Simulation summary

Within GGA-PBEsol, MnFeC2O6 in R-3 (remark: not the ground state) is found to have a max. atomic spin moment m_s of 4.158 μB.

Within rev-vdW-DF2, MnZnBr4 in P2/m is found to have a max. atomic spin moment m_s of 4.385 μB.

Pr2TiAlO6 in R-3 was studied in r2SCAN+rVV10 (remark: doubtful: the cell isn't fully relaxed), where its max. atomic spin moment m_s equals 2.153 μB.

Within HSE, perovskite RbMnF3 in Pm-3m (remark: not the ground state) is found to have a max. atomic spin moment m_s of 4.651 μB.

Within GGA-PBE, the hexagonal GdCl3(0001) surface (thickness t = 6.1 Å) is found to have a max. atomic spin moment m_s of 6.769 μB.

Within GGA-PBEsol, the rutile CrO2(100) surface (thickness t = 8.8 Å) (remark: doubtful: differences from other cells or methods may come from unequal k-meshes, smearings or other settings) is found to have a max. atomic spin moment m_s of 1.742 μB.

MnBi2Te4 in R-3m (with +3% equibiaxial strain applied parallel to (0001)) was studied in DFT-LDA, where its max. atomic spin moment m_s equals 4.655 μB. In the lab, unstrained MnBi2Te4 (R-3m) shows an ordered moment of 4.04 μB (for Mn, 10 K, neutron powder diffraction).

Within GGA-PBEsol, a neutral Al vacancy in ScBi2AlO6 in R3 (40-atom cell) is found to have a max. atomic spin moment m_s of 0.046 μB.

Within r²SCAN, LiCr3O8 in Pnnm (remark: not the ground state) is found to have a max. atomic spin moment m_s of 2.302 μB.

NdOI in P4/nmm was studied in r2SCAN+D3(BJ), where its max. atomic spin moment m_s equals 2.674 μB.

Within r2SCAN+rVV10, ScBi2FeO6 in R3 (remark: not the ground state) is found to have a max. atomic spin moment m_s of 3.868 μB.

Within rVV10, a sheet of MoPtS3Se in Pm (1 layer) is found to have a max. atomic spin moment m_s of 0.000 μB.

Within GGA-PBEsol, the (11-20) surface of CuCrS2 in R3m (6.9 Å film) is found to have a max. atomic spin moment m_s of 2.897 μB.

CuAl2O4 spinel was studied in GGA-PBEsol, where its max. atomic spin moment m_s equals 0.636 μB.

the FePd3(110) surface in Pmmm (thickness t = 4.5 Å) was studied in GGA-PBE (remark: doubtful: differences from other cells or methods may come from unequal k-meshes, smearings or other settings), where its max. atomic spin moment m_s equals 3.259 μB.

A neutral antimony vacancy (next to 6 Te) in a sheet of Sb2SeTe2 (periodic cell with 35 atoms) was studied in GGA-PBEsol, where its max. atomic spin moment m_s equals 0.063 μB.